Simulation summary

## PbBrI (#166), -2% (0001) biaxial strain
r2SCAN+D3(BJ) results
mean atomic volume: 38.4 Å^3/atom

## Cd2Pt4YCa3 (#5)
hybrid DFT (HSE06) results
mean atomic volume: 22.3 Å^3/atom

## Co2MnSn (Fm-3m)
PET-OMat-S (machine-learned potential) results
mean atomic volume: 13.4 Å^3/atom
measured: volume 13.57 Å³/atom (diffraction)

## AuIn3Sb4 (#121)
vdW-DF results
mean atomic volume: 37.7 Å^3/atom

## Sc2CSb (#194)
r2SCAN+SOC results
mean atomic volume: 18.0 Å^3/atom

## YV2Ga2 (I4/mmm), at 10 GPa
HISS results
mean atomic volume: 16.1 Å^3/atom

## Zn7S5Te2 (#160)
DFT (r2SCAN) results
mean atomic volume: 22.0 Å^3/atom

## Mo2S3Se (#44)
DFT (PBEsol) results
mean atomic volume: 18.2 Å^3/atom

## BiCdRbF6 (#149)
DFT (PBEsol) results
mean atomic volume: 20.7 Å^3/atom

## AgNa4Cl5 (#166)
PBEsol0 results
mean atomic volume: 21.5 Å^3/atom

## Sr2NiO2F2 (I4/mmm)
WC results
mean atomic volume: 13.8 Å^3/atom

## BiCuNa2 (#63)
hybrid DFT (HSE06) results
mean atomic volume: 26.1 Å^3/atom

## V2HfC2 (#166)
optB88-vdW results
mean atomic volume: 11.6 Å^3/atom

## InLi3 (#225), at 3 GPa
DFT (LDA) results
mean atomic volume: 15.3 Å^3/atom

## Co2AlGe2 (P-3m1), +1% biaxial strain in the (0001) plane
vdW-DF2 results
mean atomic volume: 15.1 Å^3/atom

## Ti4SnGeAs2Te4 (I-42m), at 6 GPa
rVV10 results
mean atomic volume: 20.1 Å^3/atom

## CdZn3O8 (#148)
r2SCAN+rVV10 results
mean atomic volume: 10.2 Å^3/atom

## greenockite (cadmium sulphide)
DFT (LDA) results
mean atomic volume: 24.4 Å^3/atom
measured: volume 25.12 Å³/atom (diffraction)

## Si7C (#115)
GFN1-xTB (tight binding) results
mean atomic volume: 18.8 Å^3/atom

## Ba2SiSe4 (#11)
DFT (PBEsol) results
mean atomic volume: 29.2 Å^3/atom

## PtAlSn (F-43m)
PET-OMat-S (machine-learned potential) results
mean atomic volume: 20.2 Å^3/atom

## AuSr2 (#58), +1.2% (010) biaxial strain
r2SCAN+SOC results
mean atomic volume: 41.8 Å^3/atom

## HgMn2Y (#160)
BEEF-vdW results
remark: doubtful
mean atomic volume: 20.6 Å^3/atom

## Al4InP3As2 (#160), at 1.5 GPa
DFT (r2SCAN) results
mean atomic volume: 22.1 Å^3/atom

## Nb2TiCN2 (#139)
PET-MAD-S 1.6 (machine-learned potential) results
mean atomic volume: 10.7 Å^3/atom

## LaAgSb2 (P4/nmm)
r2SCAN+rVV10 results
mean atomic volume: 26.4 Å^3/atom

## Zn2SSe (#156), ε_[0001] = +0.75%, uniaxial
DFT (LDA) results
mean atomic volume: 20.0 Å^3/atom

## Mo4W3Nb2 (#164), -0.5% (0001) biaxial strain
hybrid DFT (HSE06) results
mean atomic volume: 15.9 Å^3/atom

## ScInN2 (Amm2)
PBE0 results
mean atomic volume: 11.9 Å^3/atom

## Cd6HgTe7 (R3m)
SOGGA11 results
mean atomic volume: 38.6 Å^3/atom

## Al2ScN3 (#156), at 4 GPa
PET-MAD-S 1.6+D3(BJ) (machine-learned potential) results
mean atomic volume: 11.4 Å^3/atom

## AlMn3V2 (#65), ε_[100] = -0.8%, uniaxial
DFT (r2SCAN) results
remark: doubtful
mean atomic volume: 13.6 Å^3/atom